{"compound": "chalcopyrite AgInTe2", "system": "Sb substitutional on Te (Sb(Te)), 1 in every 16 substituted", "measured": "undoped AgInTe2 (I-42d): band gap 1.03 eV", "method": "HSE06", "remark": "doubtful", "calculated widest gap near the Fermi level [eV]": 0.341}
{"compound": "Rb2CdO2(0 1 0) surface", "space_group": "Pbcn", "system": "9.5 Å slab", "method": "HSE06", "ionization energy [eV]": 3.64}
{"compound": "AgBO2(1 0 0) surface", "space_group": "C2/c", "system": "8.7 Å slab", "method": "HSE03", "calculated smallest direct gap [eV]": 2.421}
{"compound": "K3Ta2PbO9", "space_group": "P-3m1", "system": "neutral Pb-on-Ta antisite, 30-atom cell", "method": "HSE06", "density of states within about 0.4 eV of the Fermi level [states/eV per atom]": 0.489}
{"compound": "La5AgIn4(1 1 0) surface", "space_group": "P4/mmm", "system": "5.2 Å slab", "method": "HSE06", "calculated band gap [eV]": 0.00}
{"compound": "La2Pt3AuAl4", "space_group": "P-4m2", "system": "neutral La self-interstitial (La(i)), 40 atoms per supercell", "method": "r2SCAN+SOC", "density of states within about 0.4 eV of the Fermi level [states/eV per atom]": 0.503}
{"compound": "ordered Zr0.75Ti0.25N", "space_group": "I4/mmm", "system": "neutral N monovacancy (V(N)) (next to 1 Ti and 5 Zr), 32 atoms per supercell", "method": "r2SCAN", "mean outward shift of the defect site's first shell of neighbours [Å]": 0.032, "largest shift of a host atom [Å]": 0.084}
{"compound": "LaCu2SnSb(1 1 0) surface", "space_group": "P4/nmm", "system": "8.8 Å slab", "method": "LDA", "density of states within about 0.2 eV of the Fermi level [states/eV per atom]": 0.418}
{"compound": "CaCu2Si(10-10) surface", "space_group": "P63/mmc", "system": "3.5 Å slab", "method": "r2SCAN", "mean distance to the nearest neighbour [Å]": 2.473, "distance between the film's outermost nuclei [Å]": 2.259, "shortest distance between two atoms [Å]": 2.363}
{"compound": "KNa2NiO2", "space_group": "I4/mmm", "system": "Mn substitutional on Ni (Mn(Ni)), 1 in every 5 substituted", "method": "r2SCAN", "net spin moment of the cell [μB]": 8}
{"compound": "BiSb3Se6", "space_group": "Cm", "system": "Si substitutional on Sb (Si(Sb)) (site 3 of 3), 1 in every 9 substituted", "method": "rev-vdW-DF2", "remark": "doubtful: the moment doesn't fit the electron count, so bands are partly filled on this k-mesh", "net spin moment of the cell [μB]": 0.876, "largest spin moment on one atom [μB]": 0.144}
{"compound": "PtPdNi2", "system": "thin (11-20)-oriented layer, ca. 8 Å thick", "method": "HSE06", "net magnetic moment [μB/atom]": 0.71}
{"compound": "Hf4Co7Ge6", "space_group": "Im-3m", "system": "W substitutional on Hf (W(Hf)), 1 in every 8 substituted", "method": "HISS", "spin polarisation near the Fermi level [%]": 72.28, "net spin moment of the cell [μB]": 16.04, "largest spin moment on one atom [μB]": 1.489}
{"compound": "AgCu2Al4", "space_group": "R-3m", "system": "neutral Cu monovacancy (V(Cu)), 28-atom supercell, elemental reference states", "method": "SevenNet-0 (machine-learned potential)", "formation energy [eV]": 0.62}
{"compound": "Sc5Co2In4", "space_group": "Pbam", "system": "(100) surface, 7.5 Å film", "method": "r2SCAN", "density of states within about 0.2 eV of the Fermi level [states/eV per atom]": 0.679}
{"compound": "Cu2Sb-type MnAlGe", "system": "Li substitutional on Ge (Li(Ge)), 1 in every 8 substituted", "method": "HSE06", "density of states within about 0.4 eV of the Fermi level [states/eV per atom]": 0.334, "spin polarisation near the Fermi level [%]": -31.08, "net spin moment of the cell [μB]": 25.22, "largest spin moment on one atom [μB]": 3.425}
{"compound": "SbSeCl", "space_group": "C2/m", "system": "two-dimensional crystal, 4-layer-thick film", "method": "PBEsol+D3(BJ)", "electron affinity [eV]": 5.00}
{"compound": "Ni3CuAl2", "space_group": "Cmmm", "system": "neutral Ni monovacancy (V(Ni)) (next to 6 Al, 2 Cu and 4 Ni), 36-atom supercell, elemental reference states", "method": "vdW-DF2", "remark": "doubtful: it includes the strain energy of another functional's geometry", "formation energy [eV]": 0.76}
{"compound": "Ir3Si2(11-20) surface", "space_group": "P-3m1", "system": "7.9 Å slab", "method": "PBEsol", "work function [eV]": 5.19}
{"compound": "NiV2Se6", "space_group": "C2/m", "system": "Hf substituting for V, 1 in 6", "method": "r2SCAN+D3(BJ)", "lattice constant a [Å]": 12.40, "lattice constant b [Å]": 3.274, "lattice constant c [Å]": 10.15, "mean distance from the doped site to its 7 nearest neighbours [Å]": 2.670, "change in volume per atom [%]": 3.163}
{"compound": "AuAg7", "space_group": "Fm-3m", "method": "HSE06", "density of states within about 0.4 eV of the Fermi level [states/eV per atom]": 0.234}
{"compound": "YBi2ScO6", "space_group": "P1", "method": "r2SCAN", "onset of strong absorption (10 per μm) [eV]": 3.467, "reflectance at 589 nm [%]": 17.16, "refractive index at 589 nm": 2.415, "extinction coefficient at 589 nm": 0.000, "refractive index at 193 nm": 2.410, "extinction coefficient at 193 nm": 1.563}
{"compound": "Cr2Pd9Sb", "space_group": "P4/mmm", "system": "neutral Sb-on-Pd antisite defect (Sb(Pd)) (site 1 of 4), 24 atoms per supercell", "method": "MS-PBEl", "density of states within about 0.4 eV of the Fermi level [states/eV per atom]": 0.901, "spin polarisation near the Fermi level [%]": 37.23, "largest spin moment on one atom [μB]": 3.340}
{"compound": "MnGa2O4", "space_group": "I-4", "system": "Fe substitutional on Mn (Fe(Mn)), 1 in every 5 substituted", "method": "r2SCAN+rVV10", "calculated widest gap near the Fermi level [eV]": 1.079, "calculated gap between filled and empty levels [eV]": 0.000}
{"compound": "Cu2ZnSnSeTe3(0 1 0) surface", "space_group": "Cm", "system": "12.7 Å slab", "method": "GAM", "electron affinity [eV]": 4.10}
{"compound": "KCrS2(11-20) surface", "space_group": "P-3m1", "system": "5.4 Å slab", "method": "HSE06", "electron affinity [eV]": 2.98}
{"compound": "CrZnSF5", "space_group": "P1", "method": "r2SCAN", "largest spin moment on one atom [μB]": 2.540}
{"compound": "CoAlGe(1 0 0) surface", "space_group": "P4/nmm", "system": "9.7 Å slab", "method": "optB86b-vdW", "remark": "doubtful: it includes the strain energy of another functional's geometry", "surface energy [J/m2]": 1.57}
{"compound": "Pb4SnSe5", "space_group": "C2/m", "method": "HSE06", "calculated smallest direct gap [eV]": 0.517}
{"compound": "Pt6Zn8Al", "space_group": "R-3", "method": "PBEsol", "calculated band gap [eV]": 0.00}
{"compound": "V9Mo2(1 1 0) surface", "space_group": "C2/m", "system": "7.9 Å slab", "method": "HSE06", "calculated band gap [eV]": 0.00}
{"compound": "Pd4Fe3Pt5Co4Ni4", "space_group": "I4mm", "method": "PET-OMat-S (machine-learned potential)", "shear modulus (Hill average) [GPa]": 70.92, "Young's modulus (Hill average) [GPa]": 188.3, "highest zone-centre vibration of the computed cell [cm⁻¹]": 232.8, "energy of mixing from PdFe2CoNi and PdPt2CoNi in the P4mm structure [meV/atom]": -12.04, "Poisson's ratio (Hill average)": 0.328, "longitudinal speed of sound in a polycrystal [km/s]": 4.640}